DFT results

When the (010) surface of TiRb2F5 (space group Immm, orthorhombic) (film thickness 6.3 Å) is calculated with LDA (remark: doubtful: it includes the strain energy of another functional's geometry), the E_surf is 0.54 J m-2. When a neutral missing tin atom in ZnSnGe2O6 (space group R3, rhombohedral) (40-atom supercell) is calculated with PBEsol, the density of states within about 0.4 eV of the Fermi energy is 0.043 states/eV per atom. When the (110) surface of In3PdSc4 (space group P4/mmm, tetragonal) (film thickness 7.0 Å) is calculated with HSE06, the density of states within about 0.2 eV of the Fermi energy is 0.619 states/eV per atom. When AlAg6 (space group R-3, rhombohedral) is calculated with HISS, the density of states within about 0.2 eV of the Fermi energy is 0.249 states/eV per atom. We ran PBEsol on NbRbCl6 (space group R-3, rhombohedral) (remark: doubtful) and found that its average electron effective mass is 1.77 m0. We ran r2SCAN on Zr3HfY3LaO14 (space group R-3m, rhombohedral) and found that its alloy formation enthalpy from the R-3m parent compounds LaY3Hf4O14 and LaY3Zr4O14 is -0.291 meV per atom. In the lab, BaTe (Fm-3m) shows a volume of 42.62 Å³/atom (diffraction). We ran PET-MAD-S 1.6 (machine-learned potential) on rock-salt BaTe (space group Fm-3m, cubic) and found that its volume per atom is 43.7 Å³/atom. We ran HSE06 on zirconium incorporated on the niobium sublattice (site 2 of 2) in Nb3Hf2C5 (space group C2/m, monoclinic) (site fraction 1/9) and found that its energy of substitution is -0.63 eV. We ran r2SCAN on Mg2STe (space group I-42d, tetragonal) and found that its formation energy from the elements is -1.33 eV atom⁻¹. We ran HSE06 on the (100) surface of CoYSi (space group P4/nmm, tetragonal) (film thickness 5.9 Å) and found that its density of states within about 0.2 eV of the Fermi energy is 0.491 states/eV per atom. We ran HSE06 on a neutral Cu vacancy in Cu2In (space group Fd-3m) (24-atom cell, In-rich) (remark: doubtful: it includes the strain energy of another functional's geometry) and found that its defect formation enthalpy ΔH_f is 1.05 eV. We ran r2SCAN+rVV10 on a neutral missing nitrogen atom in Co2Mo3N (space group P4_132, cubic) (24-atom supercell) and found that its density of states within about 0.4 eV of the Fermi energy is 0.863 states/eV per atom, its spin polarization near the Fermi level is -33.46 %, its total spin moment per cell is 11.79 μ_B and its maximum spin magnetic moment on a single atom is 1.747 μ_B. When neutral antisite yttrium on the strontium sublattice in GaYSr (space group P4/nmm, tetragonal) (24 atoms per supercell, pure elements as reference) is calculated with PBEsol, the defect formation enthalpy ΔH_f is 0.33 eV. We ran MACE-MPA-0 (machine-learned potential) on the (001) surface of Pd2Co (space group I4/mmm, tetragonal) (film thickness 22.2 Å) and found that its E_surf is 1.35 J m-2. When Zr4C2PSe (space group P-6m2) is calculated with HSE06, the density of states within about 0.4 eV of the Fermi energy is 0.284 states/eV per atom. When the (110) surface of MnTa4 (space group I4/m, tetragonal) (film thickness 5.1 Å) is calculated with HSE06, the density of states within about 0.2 eV of the Fermi energy is 0.874 states/eV per atom. When WInO4 (space group P21/c) is calculated with HSE12s+SOC, the calculated E_g is 0.00 eV. When Ti2WC2 (space group R3m) is calculated with rVV10, the density of states within about 0.4 eV of the Fermi energy is 0.350 states/eV per atom. When AlNiRh2 (space group Fm-3m, cubic) is calculated with r2SCAN, the formation energy from the elements is -0.57 eV atom⁻¹. We ran HSE06@PBE on the (001) surface of GeSiO4 (space group P-421m) (5.6 Å film) and found that its calculated direct gap E_g,dir is 5.200 eV. When Pt4W (space group I4/m, tetragonal) is calculated with PBEsol, the minimum optical phonon frequency ω_min at the Γ point (imaginary modes negative) is 117.0 cm⁻¹. When Cd2Dy (space group P6/mmm, hexagonal) is calculated with HSE06, the total magnetic moment per atom is 1.51 Bohr magnetons per atom. When GaAuCa (space group Imm2, orthorhombic) is calculated with r2SCAN, the formation energy from the elements is -0.78 eV atom⁻¹. We ran r2SCAN on the (100) surface of BaYBi (space group I4/mmm) (4.9 Å film) and found that its mean distance to the closest neighbouring atom is 3.313 Å, its film thickness t from the outermost nuclear positions is 3.330 Å and its smallest interatomic separation is 3.170 Å. When a 2D form of GeAs2 (space group Pbam, orthorhombic) (2 ML) is calculated with rVV10, the orientationally averaged effective hole mass (harmonic average) is 0.438 m0. When neutral copper in an interstitial position in Mo2SSeTe2 (space group Pm, monoclinic) (36-atom supercell) is calculated with HSE06, the calculated largest gap near E_F is 0.895 eV and the calculated energy separation between the highest filled and lowest empty states is 0.000 eV. When a neutral missing sulfur atom (site 1 of 2) in Mg3S2Se (space group Cc, monoclinic) (72 atoms per supercell, pure elements as reference) is calculated with r2SCAN+D3(BJ) (remark: doubtful: it includes the strain energy of another functional's geometry), the defect formation enthalpy ΔH_f is 5.06 eV. We ran HSE06 on Ag4K4Rb4AsP3 (space group Cm, monoclinic) and found that its alloy formation enthalpy from the P21/m parent compounds RbKAgP and RbKAgAs is 0.608 meV per atom. As measured, Fe2ErSi2 (I4/mmm) has a = 3.882, c = 9.876 Å (293 K, powder diffraction). When Fe2ErSi2 (space group I4/mmm, tetragonal) is calculated with PBEsol, the lattice parameter a is 3.888 Å and the cell length c is 9.493 Å. When bulk CuSe2Cl (P21/c) is measured, the optical gap is 1.6 eV (single crystal, 298 K, spectral reflectance). We ran HSE06+D3(BJ) on a 2D form of CuSe2Cl (space group P2_1/c, monoclinic) (2 ML) and found that its calculated direct gap E_g,dir is 1.733 eV and its orientationally averaged effective hole mass (harmonic average) is 0.790 m0. We ran r2SCAN on Rh2CoSeS3 (space group R-3m, rhombohedral) and found that its formation energy from the elements is -0.51 eV atom⁻¹. When the (10-11) surface of AlB2-type TaB2 (film thickness 8.3 Å) is calculated with r2SCAN+SOC, the E_surf is 1.55 J m-2.